Simulation summary

Formula & Symmetry & Method & Volume [Å³ per atom] & measured \\
\hline
Cu(C₃H₄O₃N)₂·2H₂O & P1̄, triclinic & r²SCAN+rVV10 & 9 & volume 9.14 Å³/atom (100 K, diffraction) \\
Ga₂PdMgSr & Imm2, orthorhombic & r²SCAN & 21 & - \\